First-principles data

Crystal  Space group  Case  Functional  Remark  Calculated bandgap energy [eV]  experiment
RaBi2O6  P-31m, #162  -  hybrid DFT (HSE06)  -  2.75  -
SiSSe  P2_1/c, #14  uniaxial ε_[001] = +2%, ε⊥ = 0  LC-ωPBE  -  8.92  -
Sb5BP6  C2/m, #12  constrained to the In5BP6 lattice  DFT (PBEsol)  -  0.00  -
C2HgN2  I-42d, #122  shear strain of +3% between the [110] and [001] directions  HSE06+D3  -  6.26  -
Ca3SiO  Imma, #74  uniaxial ε_[100] = +2%, ε⊥ = 0  evGW@r²SCAN  -  0.93  unstrained Ca3SiO (Imma): band gap = 0.87 eV (powder, diffuse reflectance)
VCo3  I4/mmm, #139  -  mBEEF  doubtful  0.00  -
CdSn4Se5  I4/m  +1.5% biaxial strain in the (001) plane, other dimensions held  DFT (r2SCAN)  doubtful: the cells may differ in a second way, such as a distortion that only some of them made, so their differences needn't come from the stated change  0.29  -
Ta7Mo  R-3m  +3.6% uniaxial strain along [1-100]  DFT (PBEsol)  -  0.00  -
C5H8Te3  C2/c, #15  external pressure of 2 GPa  HSE06+D3  -  1.32  -
A15 V3Co  -  uniaxial ε_[110] = +3%, ε⊥ = 0  HSE03  -  0.00  -
TaRu  Cmcm, #63  -  hybrid DFT (HSE06)  -  0.00  -
Hg4ZnSeTe4  R3m, #160  +1% strain applied along the [0001] axis  DFT (LDA)  -  0.00  -
K3Rb3H4F2  C2, #5  -  HSE12s  -  4.59  -
BeCu2GeS4  Ama2  -  DFT (LDA)  -  0.35  -
SmTeF  P4/nmm, #129  -  vdW-DF2  -  0.00  -
rock-salt InP  Fm-3m  -  rSCAN  -  0.00  InP (cubic, F-43m): band gap = 1.34 eV (293 K)